Calculated properties

compound & space group & theory & result & experimental value \\
\hline
C$_{10}$H$_{10}$N$_{4}$ & P$\bar{1}$ & r2SCAN+rVV10 & volume 8.9 Å³ per atom & volume 9.65 Å³/atom (298 K, diffraction) \\
jervisite (NaScSi$_{2}$O$_{6}$) & - & r2SCAN meta-GGA & elastic constant (C11) 183 GPa; elastic constant (C12) 82.3 GPa; elastic constant (C13) 50.4 GPa; elastic constant (C22) 176 GPa; elastic constant (C23) 65.9 GPa; elastic constant (C33) 271 GPa & - \\
Ag2Sb3Te3Se2 & I4/mmm & r2SCAN+rVV10 & states at the Fermi level 0.30 per eV per atom & - \\
LaAcSn$_{6}$ & P4/mmm & r2SCAN meta-GGA & electrons per atom (filled shells, Ac 5f) 0.5; band centre from the Fermi level (filled shells, Ac 5f) -2.89 eV; electrons per atom (filled shells, Sn 5s) 1.5; band centre from the Fermi level (filled shells, Sn 5s) -7.05 eV; electrons per atom (filled shells, Sn 5p) 2.4; band centre from the Fermi level (filled shells, Sn 5p) -2.71 eV & - \\
LiCu$_{2}$Si & Fm$\bar{3}$m & r2SCAN meta-GGA & interband ε2 (3 eV) 18; interband ε2 (5 eV) 6.1 & - \\
BaCeCl$_{6}$ & C2/m & r2SCAN+rVV10 shifted to the HSE06 gap & refractive index at 589 nm (along b) 1.89; refractive index at 589 nm (at 23° from c) 1.93; refractive index at 589 nm (at 44° from a) 2.02 & - \\
Ba2Mg6AgGa & R-3m & r2SCAN meta-GGA & states at the Fermi level 0.47 per eV per atom & - \\
CaLaPtAu & Amm2 & r2SCAN meta-GGA & permittivity at 633 nm (ε1) 0.96; permittivity at 633 nm (ε2) 6.8 & - \\
Mg$_{2}$ZrSnO$_{6}$ & R3 & r2SCAN meta-GGA & elastic constant (C15) -3.9 GPa & - \\
Ca$_{2}$Sn$_{3}$ & Cmce & r2SCAN meta-GGA & width of hyperbolic range 1.02 eV; mean interband ε2 from 800 to 2500 nm 25 & - \\
Sr$_{2}$Cu$_{3}$AgAs$_{4}$ & P$\bar{4}$m2 & r2SCAN meta-GGA & interband ε2 (3 eV) 9.8; interband ε2 (5 eV) 8.0 & - \\
CaTh(PO4)2 & P-1 & r2SCAN meta-GGA & distance to the next valence band 0.06 eV & - \\
YPt2Zn & R-3m & r2SCAN meta-GGA & formation energy -0.98 eV per atom & - \\
Rb$_{3}$Mg$_{2}$H$_{7}$ & I4/mmm & r2SCAN meta-GGA & electron density of states mass 1.6 m_e; effective density of conduction states at 300 K 5.2e+19 per cm³; distance to the next conduction band 0.81 eV; hole mass 1.4 m_e; hole density of states mass 4.5 m_e; effective density of valence states at 300 K 2.4e+20 per cm³ & - \\
C$_{10}$H$_{8}$CaCuO$_{11}$ & C2/c & r2SCAN+rVV10 & mean Bader charge (Ca) 1.69 e; mean Bader charge (Cu) 1.29 e; mean Bader charge (H) 0.50 e; mean Bader charge (C) 0.69 e; mean Bader charge (O) -1.26 e & - \\
Ra$_{2}$Cu(PO$_{4}$)$_{2}$ & C2/m & r2SCAN+U & field gradient Vzz (P) -1.81 ×10²¹ V/m²; field gradient's asymmetry (P) 0.83 & - \\
HfV$_{4}$B$_{2}$ & Cmmm & r2SCAN meta-GGA & computed band gap 0.00 eV & - \\
BaNi$_{2}$SbAs & I4mm & r2SCAN meta-GGA & quadrupole coupling size (Ni) 3.43 MHz; highest NQR line (Ni) 1.74 MHz; field gradient Vzz (Sb) 4.53 ×10²¹ V/m²; field gradient's asymmetry (Sb) 0.00; quadrupole coupling size (Sb) 59.5 MHz; highest NQR line (Sb) 17.8 MHz & - \\
YRu$_{2}$ & Fd$\bar{3}$m & r2SCAN meta-GGA & volume 17.7 Å³ per atom & - \\
YHfCoAs$_{2}$ & P6$_{3}$mc & r2SCAN meta-GGA & electrons per atom (filled shells, Y 4d) 2.2; electrons per atom (filled shells, Hf 5d) 3.1; band centre from the valence band top (filled shells, Hf 5d) -3.38 eV; electrons per atom (filled shells, Co 3d) 8.0; band centre from the valence band top (filled shells, Co 3d) -2.02 eV; electrons per atom (filled shells, As 4s) 1.5 & - \\
LiMnP & P4/nmm & r2SCAN meta-GGA & electron density of states mass 6.7 m_e; effective density of conduction states at 300 K 4.3e+20 per cm³; distance to the next conduction band of its spin 0.00 eV; hole mass 1.0 m_e; hole density of states mass 2.6 m_e; effective density of valence states at 300 K 1.1e+20 per cm³ & - \\
ordered LaSb$_{0.25}$As$_{0.5}$P$_{0.25}$ & P2/m & r2SCAN+rVV10 & interband ε2 (0.5 eV) 9.2; interband ε2 (0.75 eV) 11; interband ε2 (1 eV) 10; interband ε2 (1.25 eV) 9.2; interband ε2 (1.5 eV) 9.3; interband ε2 (2 eV) 8.3 & - \\
SrAg$_{2}$GeO$_{4}$ & I222 & r2SCAN meta-GGA & energy above hull 81 meV/atom; cohesive energy 4.40 eV/atom; density 6.22 g/cm³ & - \\
La$_{3}$ON$_{2}$ & P$\bar{3}$m1 & r2SCAN meta-GGA & states at the Fermi level 0.22 per eV per atom & - \\